DFT results

RuCoAl₂ (space group #107) by DFT-PBEsol -> average DOS within approximately ±0.4 eV of the Fermi level 0.535 states/eV per atom, energy difference ΔE with respect to the P4/mmm arrangement having 33% dissimilar-atom pairs -8.066 meV atom⁻¹
MoSi₂C₃ (space group #156) by SCAN (remark: doubtful: the average over energy may be far from the value at the Fermi level itself, and can even change the other way) -> average DOS within approximately ±0.4 eV of the Fermi level 0.338 states/eV per atom
Ag₂CuIn (space group #156) by DFT-r2SCAN -> average DOS within approximately ±0.4 eV of the Fermi level 0.282 states/eV per atom
ZrMoSe2Te2 (space group Pm) by PBE+D3(BJ) -> average DOS within approximately ±0.4 eV of the Fermi level 0.638 states/eV per atom
HfW3Ge2Si6 (space group Cm) by WC -> average DOS within approximately ±0.4 eV of the Fermi level 0.250 states/eV per atom
Ni₅Te₈ (space group #12), same cell size and shape as Ni₅Se₈ by DFT (LDA) -> average DOS within approximately ±0.4 eV of the Fermi level 0.535 states/eV per atom
HfFe6Ge6-type LuMn₆Sn₆, ε_biax = +1% in the (0001) plane by DFT-PBE -> average DOS within approximately ±0.4 eV of the Fermi level 0.578 states/eV per atom, spin polarisation in the vicinity of the Fermi level -17.32 %, largest single-site spin moment (m_max) 2.266 Bohr magnetons, ΔE vs. the undeformed cell 2.686 meV atom⁻¹, half-trace of the in-plane stress tensor (compression negative) 2.570 GPa [measured: unstrained LuMn6Sn6 (P6/mmm): ordered moment 2.15 μB (for Mn, roughly, at 2 K, by neutron diffraction)]
NbRu₁₁ (space group #155) by DFT-PBE -> average DOS within approximately ±0.4 eV of the Fermi level 0.958 states/eV per atom
CuZn₅O₆ (space group #156) by AM05 (remark: doubtful) -> average DOS within approximately ±0.4 eV of the Fermi level 0.252 states/eV per atom, spin polarisation in the vicinity of the Fermi level -26.94 %, largest single-site spin moment (m_max) 0.276 Bohr magnetons
Au₂CuInSn₄ (space group #31), at p = 0.5 GPa by DFT (LDA) -> average DOS within approximately ±0.4 eV of the Fermi level 0.386 states/eV per atom
Fe4Ta2O9 (space group P-3c1), +1.5% biaxial strain in the (0001) plane by DFT-PBE -> average DOS within approximately ±0.4 eV of the Fermi level 0.525 states/eV per atom, spin polarisation in the vicinity of the Fermi level -99.93 %, largest single-site spin moment (m_max) 3.602 Bohr magnetons, ΔE vs. the undeformed cell 3.591 meV atom⁻¹, half-trace of the in-plane stress tensor (compression negative) 3.559 GPa
Ta₉Co₂S₆ (space group #189), ε_biax = -1.5% in the (0001) plane by RPBE -> average DOS within approximately ±0.4 eV of the Fermi level 0.530 states/eV per atom
Hf₂WSiO₈ (space group #119) by LAK (remark: doubtful) -> average DOS within approximately ±0.4 eV of the Fermi level 0.422 states/eV per atom
ordered Si₀.₂₅Sn₀.₇₅Se₂ (space group #65), at p = 1 GPa by DFT-r2SCAN (remark: doubtful) -> average DOS within approximately ±0.4 eV of the Fermi level 0.423 states/eV per atom
TaNbW2Se8 (space group Cmmm) by DFT (LDA) -> average DOS within approximately ±0.4 eV of the Fermi level 0.493 states/eV per atom
TaSi₃C₄ (space group #156), [112̄0] axis strained by +1.6%, remaining dimensions unchanged by DFT-PBEsol -> average DOS within approximately ±0.4 eV of the Fermi level 0.155 states/eV per atom, ΔE vs. the undeformed cell 3.263 meV atom⁻¹, tension-positive uniaxial stress 6.461 GPa